Computed values

compound & symmetry & experimental value & theory & remark & result \\
\hline
Ti2TaMo2 & R-3m & - & r2SCAN+rVV10 & the magnetic order is undecided & maximum local magnetic moment 0.09 Bohr magnetons; saturation magnetic polarisation Js 0.03 T; absolute spin polarisation at the Fermi level 3 %; FM stabilisation energy against the most favourable competing order 0.0 meV per magnetic atom \\
FeMgGe₂O₆ & C2/c & - & r2SCAN+U & - & maximum local magnetic moment 3.41 Bohr magnetons; FM stabilisation energy against the most favourable competing order -1 meV per magnetic atom \\
Nb₂Se₂S & P2₁/m & - & r2SCAN & the magnetic order is undecided & maximum local magnetic moment 0.09 Bohr magnetons; saturation magnetic polarisation Js 0.01 T; absolute spin polarisation at the Fermi level 6 %; FM stabilisation energy against the most favourable competing order 2 meV per magnetic atom \\
CaMn₂Ge₂ (calcium manganese germanide) & I4/mmm & ordered moment = 2.7 μB (for Mn, roughly, at 2 K, by neutron diffraction) & r2SCAN & - & maximum local magnetic moment 3.68 Bohr magnetons; saturation magnetic polarisation Js 0.00 T; absolute spin polarisation at the Fermi level 0.00 %; FM stabilisation energy against the most favourable competing order -186 meV per magnetic atom \\
MnPt₂Se₆ (manganese platinum selenide) & P3̄1m & - & r2SCAN & - & maximum local magnetic moment 3.25 Bohr magnetons; saturation magnetic polarisation Js 0.00 T; FM stabilisation energy against the most favourable competing order -11 meV per magnetic atom \\
Rh₂CeB₂C & I4/mmm & - & r2SCAN & - & maximum local magnetic moment 0.55 Bohr magnetons; saturation magnetic polarisation Js 0.00 T; absolute spin polarisation at the Fermi level 0.00 %; FM stabilisation energy against the most favourable competing order -12 meV per magnetic atom \\
A15 triniobium germanide & - & - & r2SCAN & the magnetic order is undecided & maximum local magnetic moment 0.09 Bohr magnetons; saturation magnetic polarisation Js 0.09 T; absolute spin polarisation at the Fermi level 9 %; FM stabilisation energy against the most favourable competing order 1 meV per magnetic atom \\
CuBaB₂O₅ & C2 & - & r2SCAN+U & the magnetic order is undecided & maximum local magnetic moment 0.70 Bohr magnetons; saturation magnetic polarisation Js 0.098 T; FM stabilisation energy against the most favourable competing order 0.0 meV per magnetic atom \\
Zr₂TiN₂ (zirconium titanium nitride) & R3̄m & - & r2SCAN & the magnetic order is undecided & maximum local magnetic moment 0.03 Bohr magnetons; saturation magnetic polarisation Js 0.03 T; absolute spin polarisation at the Fermi level 15 % \\
Ti₅Te₈ (titanium telluride) & C2/m & - & r2SCAN+rVV10 & - & maximum local magnetic moment 0.68 Bohr magnetons; saturation magnetic polarisation Js 0.00 T; absolute spin polarisation at the Fermi level 0.00 %; FM stabilisation energy against the most favourable competing order -7 meV per magnetic atom \\
HfFe₃B₂ (hafnium iron boride) & P6/mmm & - & r2SCAN & the magnetic order is undecided & maximum local magnetic moment 1.66 Bohr magnetons; saturation magnetic polarisation Js 0.79 T; absolute spin polarisation at the Fermi level 50 %; FM stabilisation energy against the most favourable competing order 1 meV per magnetic atom \\
Mn-Be compound MnBe₂ & P6₃/mmc & - & r2SCAN & - & maximum local magnetic moment 3.08 Bohr magnetons; saturation magnetic polarisation Js 0.00 T; absolute spin polarisation at the Fermi level 0.00 %; FM stabilisation energy against the most favourable competing order -226 meV per magnetic atom \\
Dy-Fe-Ga compound DyFe₆Ga₆ & Immm & - & r2SCAN & 4f moments left out & maximum local magnetic moment 2.45 Bohr magnetons; saturation magnetic polarisation Js 0.83 T; absolute spin polarisation at the Fermi level 47 %; FM stabilisation energy against the most favourable competing order 28 meV per magnetic atom \\
rock-salt nickelous oxide & - & ordered moment = 1.8 μB (for Ni, antiferromagnetic) & r2SCAN+U+rVV10 & - & maximum local magnetic moment 1.66 Bohr magnetons; saturation magnetic polarisation Js 0.00 T; FM stabilisation energy against the most favourable competing order -113 meV per magnetic atom \\
ZrFe₅Si₃ (zirconium iron silicide) & P4/mmm & - & r2SCAN & - & maximum local magnetic moment 2.57 Bohr magnetons; saturation magnetic polarisation Js 0.00 T; absolute spin polarisation at the Fermi level 0.00 %; FM stabilisation energy against the most favourable competing order -6 meV per magnetic atom \\
Ag₃V₄O₁₂ (silver vanadium oxide) & P1 & - & r2SCAN+U & - & maximum local magnetic moment 0.36 Bohr magnetons; saturation magnetic polarisation Js 0.00 T; FM stabilisation energy against the most favourable competing order -1 meV per magnetic atom \\
BaVOF4 & Fdd2 & - & r2SCAN+U & the magnetic order is undecided & maximum local magnetic moment 0.73 Bohr magnetons; saturation magnetic polarisation Js 0.12 T; FM stabilisation energy against the most favourable competing order 0.0 meV per magnetic atom \\
Sr₅Mn₂N₆ (strontium manganese nitride) & C2/c & - & r2SCAN & - & maximum local magnetic moment 1.83 Bohr magnetons; saturation magnetic polarisation Js 0.00 T; FM stabilisation energy against the most favourable competing order -3 meV per magnetic atom \\
MnFeP2 & Pmc21 & - & r2SCAN & - & maximum local magnetic moment 2.03 Bohr magnetons; saturation magnetic polarisation Js 0.00 T; absolute spin polarisation at the Fermi level 0.00 %; FM stabilisation energy against the most favourable competing order -63 meV per magnetic atom \\
Ti-Ta-Co compound Ti₅TaCo₄ & P4/mmm & - & r2SCAN & the magnetic order is undecided & maximum local magnetic moment 1.41 Bohr magnetons; saturation magnetic polarisation Js 0.27 T; absolute spin polarisation at the Fermi level 31 %; FM stabilisation energy against the most favourable competing order 2 meV per magnetic atom \\
CuFeO3 & Pmma & - & r2SCAN+U & - & maximum local magnetic moment 3.45 Bohr magnetons; saturation magnetic polarisation Js 0.00 T; absolute spin polarisation at the Fermi level 0.00 %; FM stabilisation energy against the most favourable competing order -23 meV per magnetic atom \\
Sm-Cd compound Sm₄Cd₃ & I4/mmm & - & r2SCAN & 4f moments left out; the magnetic order is undecided & maximum local magnetic moment 0.27 Bohr magnetons; saturation magnetic polarisation Js 0.00 T; absolute spin polarisation at the Fermi level 0.00 %; FM stabilisation energy against the most favourable competing order -2 meV per magnetic atom \\
Ca2FeAlO5 & Ima2 & - & r2SCAN & - & maximum local magnetic moment 3.76 Bohr magnetons; saturation magnetic polarisation Js 0.00 T; FM stabilisation energy against the most favourable competing order -224 meV per magnetic atom \\
Cs₂VSe₃ (cesium vanadium selenide) & Cmcm & - & r2SCAN & the magnetic order is undecided & maximum local magnetic moment 1.12 Bohr magnetons; saturation magnetic polarisation Js 0.06 T; FM stabilisation energy against the most favourable competing order 0.0 meV per magnetic atom \\
Fe₂P₃O₁₀ & P2₁/m & - & r2SCAN+U & - & maximum local magnetic moment 3.76 Bohr magnetons; saturation magnetic polarisation Js 0.00 T; FM stabilisation energy against the most favourable competing order -6 meV per magnetic atom \\
tetragonal Fe₈Sr₈O₂₃ & - & - & HSE06 & the magnetic order is undecided & maximum local magnetic moment 3.93 Bohr magnetons; saturation magnetic polarisation Js 0.41 T; FM stabilisation energy against the most favourable competing order -29 meV per magnetic atom \\
La₂CuFeO₆ (lanthanum copper iron oxide) & P2₁/c & - & r2SCAN & - & maximum local magnetic moment 3.49 Bohr magnetons; saturation magnetic polarisation Js 0.30 T; FM stabilisation energy against the most favourable competing order 116 meV per magnetic atom \\
Sr₂CuF₆ (strontium copper fluoride) & Cmce & - & r2SCAN+U & the magnetic order is undecided & maximum local magnetic moment 0.79 Bohr magnetons; saturation magnetic polarisation Js 0.10 T; FM stabilisation energy against the most favourable competing order 0.0 meV per magnetic atom \\
Hf-Co-Be compound Hf₆Co₈Be₁₅ & Fm3̄m & - & r2SCAN & the magnetic order is undecided & maximum local magnetic moment 0.74 Bohr magnetons; saturation magnetic polarisation Js 0.00 T; absolute spin polarisation at the Fermi level 0.00 %; FM stabilisation energy against the most favourable competing order -3 meV per magnetic atom \\
double perovskite OsCrSr₂O₆ & R3̄ & ordered moment = 2.03 μB (for Cr, 2 K, neutron powder diffraction), saturation moment per atom = 0.022 μB (polycrystal, 4.5 K, vibrating-sample magnetometry up to 35 T) & r2SCAN & - & maximum local magnetic moment 2.21 Bohr magnetons; saturation magnetic polarisation Js 0.00 T; FM stabilisation energy against the most favourable competing order -270 meV per magnetic atom \\
Fe₁₃Ti₇O₃₀ (iron titanium oxide) & P1 & - & r2SCAN & - & maximum local magnetic moment 3.71 Bohr magnetons; saturation magnetic polarisation Js 0.00 T; FM stabilisation energy against the most favourable competing order -75 meV per magnetic atom \\
CaAgF5 & P-1 & - & HSE06 & the magnetic order is undecided & maximum local magnetic moment 1.05 Bohr magnetons; saturation magnetic polarisation Js 0.00 T \\